When MgB2 (P6/mmm) is measured, the volume is 9.68 Å³/atom (diffraction).
Q: What does GGA-PBEsol give for AlB2-type MgB₂ in P6/mmm, no. 191?
A: The volume is 9.5 Å³ per atom.

Task: estimate the rVV10 result for TaLuS₄ in P2/m, no. 10.
Answer: volume 22.6 Å³ per atom

Q: What does GGA-PBEsol give for VTaTiZrN₂ in Pma2, no. 28 (2 + 2 superlattice)?
A: The volume is 12.5 Å³ per atom.

Task: estimate the GGA-PBEsol result for ZnSc₂S in Cmcm, no. 63.
Answer: volume 18.0 Å³ per atom

Q: What does r²SCAN give for Ca₄SrBaSeTe₅ in C2/m, no. 12 (2 + 2 superlattice)?
A: The volume is 34.2 Å³ per atom.

Q: What does r2SCAN+rVV10 give for Rh2AlIn in Fm-3m (1 + 1 superlattice)?
A: The volume is 14.9 Å³ per atom.

Task: estimate the r²SCAN result for CuBSeS in P4̄, no. 81 (2 + 2 superlattice).
Answer: volume 15.4 Å³ per atom

Q: What does HSE give for Cu₂C₂N₂SeS in Pc, no. 7 (2 + 2 superlattice)?
A: The volume is 19.2 Å³ per atom.

Q: What does SevenNet-l3i5 (machine-learned potential) give for Sn₂In₂SrBaH₂ in Pm, no. 6 (1 + 1 superlattice)?
A: The volume is 26.8 Å³ per atom.

Experimentally, SiC (27-layer polytype, R3m) has a volume of 10.34 Å³/atom (diffraction).
Task: estimate the SCAN+rVV10 result for 4H-SiC.
Answer: volume 10.3 Å³ per atom

Q: What does SevenNet-l3i5 (machine-learned potential) give for Zn₂C in Fm3̄m, no. 225?
A: The volume is 11.3 Å³ per atom.

Task: estimate the MACE-MPA-0 (machine-learned potential) result for BaSrMg2O8 in C2 (2 + 2 superlattice).
Answer: volume 13.4 Å³ per atom

Q: What does r2SCAN+rVV10 give for Ni₂Cu₂RhTi in P4̄m2, no. 115 (2 + 2 superlattice)?
A: The volume is 12.0 Å³ per atom.

Task: estimate the r²SCAN result for Nb₂Ti₂C₃ in C2/m, no. 12.
Answer: volume 12.1 Å³ per atom

Q: What does GGA-PBEsol give for ZnRbP in P6₃/mmc, no. 194?
A: The volume is 25.5 Å³ per atom.

Experimentally, CaZrO3 (Pm-3m) has a volume of 12.99 Å³/atom (diffraction).
Q: What does SOGGA11-X give for cubic CaZrO3 in Pm-3m?
A: The volume is 13.9 Å³ per atom.